LDA run on NpRu₂Si₂ (I4/mmm) finished: net spin moment = 0.66 μB/atom
SG4 run on Tl-2212 (Ba₂CaCu₂O₈Tl₂), under 8 GPa pressure finished: DOS near EF (about ±0.4 eV) = 0.154 states/eV per atom
MACE-MPA-0 (machine-learned potential) run on CdZn5SSe5 (P3m1), -0.8% uniaxial strain along [11-20] finished: strain energy per atom = 0.320 meV/atom, σ (uniaxial, tension positive) = -0.529 GPa
r²SCAN run on As₂Ni₂Yb (I4/mmm), (100) biaxial strain, ε = +1% finished: density ρ = 9.081 g/cm^3, average nearest-neighbor distance ⟨dNN⟩ = 2.492 Å, shortest Ni nearest-neighbour distance = 2.335 Å, longest center-to-vertex distance in the Ni coordination polyhedron = 2.344 Å, (100) out-of-plane strain = -0.647 %
r²SCAN run on ordered CdS₀.₇₅Se₀.₂₅ (Pm), applied [100]–[001] shear of +1.5% finished: conduction-band effective mass = 0.14 m_0
r²SCAN run on C₁₀H₆P₄O₄ (Fmmm) finished: calculated min. direct gap = 0.360 eV
HSE06 run on PrRhSi (P4/nmm) finished: net spin moment = 0.77 μB/atom
LDA run on BrH₃Pb (Cmc2₁), under 7.5 GPa pressure finished: cell volume per atom = 13.7 Å³ per atom
HLE17 run on huntite-type Al₃B₄O₁₂Y, under 4 GPa pressure (remark: doubtful) finished: mh* (harmonic average over directions) = 8.474 m_0
r²SCAN run on TaNO (C2/m) (remark: doubtful) finished: mh* (harmonic average over directions) = 1.144 m_0
r²SCAN run on O₄Sr₂Ta (I4/mmm), uniaxial [100] strain of +3% finished: cell parameter along the c axis = 12.56 Å, density ρ = 6.688 g/cm^3, average nearest-neighbor distance ⟨dNN⟩ = 2.142 Å, shortest O nearest-neighbour distance = 2.004 Å, longest center-to-vertex distance in the O coordination polyhedron = 2.072 Å, ⟨ε⊥⟩ = -0.565 %
MEAM (force field) run on Cu3Au-type Ni₃Pt, uniaxial [110] strain of +3% finished: cell volume per atom = 12.1 Å³ per atom
HSEsol run on 2H delafossite AgInO₂ finished: calculated min. direct gap = 2.486 eV; vs experiment: AgInO2 (3-layer polytype, R-3m): smallest direct gap 3.0 eV (powder, diffuse reflectance)
SevenNet-0 (machine-learned potential) run on FLiO₂Se (P2₁/m) (remark: doubtful: it relaxed to a cell whose proportions differ from the given one's by over 8%) finished: ΔEf = -1.54 eV per atom
PBEsol run on ordered AlSb₀.₈₇₅As₀.₁₂₅ (Fmm2) (remark: doubtful) finished: static εr = 13.2
PBEsol run on Co₂Cu₂In₃Sn (Pmm2) finished: ΔEf = 0.08 eV per atom